First-principles data

HfZr2Ag in P4/mmm, #123, biaxially strained by +1% in the (110) plane
functional: PET-MAD-S 1.6 (machine-learned potential)
volume: 21.8 Å³/atom

In4N2PAs in Aem2
functional: GGA-PBEsol
volume: 20.3 Å³/atom

Co7Pt in Fm-3m, #225, biaxially strained by +2% in the (001) plane
functional: r²SCAN
volume: 11.7 Å³/atom

ZnY2Pd3 in P4/mmm, #123
functional: PET-OMat-S (machine-learned potential)
volume: 19.3 Å³/atom

In5GaAl2N4Sb4 in Pm, #6
functional: r²SCAN
volume: 22.3 Å³/atom

S8O in Pca21, #29, pressure: 2 GPa
functional: MACE-MPA-0+D3(BJ) (machine-learned potential)
volume: 21.8 Å³/atom
experimental value: S8O (Pca21) at ambient pressure: volume = 23.66 Å³/atom (diffraction)

YSc4GaN6 in P2/m, +1.5% uniaxial strain along [100]
functional: GGA-PBEsol
volume: 11.6 Å³/atom

B7N3As2Sb2 in R3m
functional: GFN1-xTB (tight binding)
volume: 11.2 Å³/atom

Ti2Ru2Co2ZnAl in P-4m2, #115
functional: SevenNet-0 (machine-learned potential)
volume: 13.4 Å³/atom

CuAgB2Se4 in I-4
functional: PET-MAD-S 1.6 (machine-learned potential)
volume: 18.0 Å³/atom

D019 WCo3, biaxially strained by +0.8% in the (10-10) plane
functional: GGA-PBEsol
volume: 11.3 Å³/atom
experimental value: unstrained WCo3 (P63/mmc): volume = 11.69 Å³/atom (diffraction)

SrHOBr in C2/m, #12
functional: r²SCAN
volume: 20.8 Å³/atom

ZnO in R3m, #160
functional: HSE
volume: 12.0 Å³/atom
experimental value: ZnO (P63mc): volume = 11.90 Å³/atom (293 K, diffraction)

Zr3Pd3Al2Ga in Amm2, #38
functional: GGA-PBEsol
volume: 17.3 Å³/atom

PdO2F in C2221, #20
functional: r²SCAN
volume: 11.5 Å³/atom

PbHSeBr in P63mc, #186
functional: SevenNet-l3i5 (machine-learned potential)
volume: 29.5 Å³/atom